crystal & symmetry & lab value & functional & calculated band gap [eV] \\
\hline
chalcopyrite AgAlSe$_{2}$ & - & band gap 2.55 eV & an optimally tuned hybrid with spin-orbit coupling & 2.88 \\
NaF & #63 & NaF (Fm-3m): band gap 11.5 eV (approximate value) & r2SCAN meta-GGA & 6.84 \\
K$_{2}$BaSrAs$_{2}$ & #26 & - & DD-RSH-CAM with spin-orbit coupling & 2.12 \\
Se4S5 & C2 & - & G0W0 with spin-orbit coupling & 2.61 \\
RbBiTi2O6 & I4mm & - & r²SCAN+rVV10 & 2.92 \\
LiScPb & #194 & - & r2SCAN meta-GGA & 0.00 \\
half-Heusler LuPtBi & F-43m & - & r²SCAN+D4 & 0.00 \\
LiBO$_{2}$ & #9 & LiBO2 (P21/c): optical gap 7.56 eV (vacuum-UV transmission cutoff) & evGW0 & 12.10 \\
CeCoPa2O8 & I4/mmm & - & r²SCAN+U & 2.27 \\
AcAsOSe2 & P2_1/m, no. 11 & - & GW (G₀W₀@r²SCAN) & 0.71 \\
CaAl2Si2-type BaMg2As2 & P-3m1 & - & G0W0 with spin-orbit coupling & 1.98 \\
CsCrF$_{3}$ & #140 & - & r²SCAN+U & 2.53 \\
Li$_{2}$Pt$_{3}$S$_{4}$ & #14 & - & evGW0 & 1.80 \\
cubic KAlO$_{2}$ & - & - & HSE06 hybrid DFT & 4.56 \\
ZrOTe & #198 & - & HSE06 hybrid DFT & 1.95 \\
Tl2WSe4 & Pnma & - & r²SCAN+rVV10 & 1.68 \\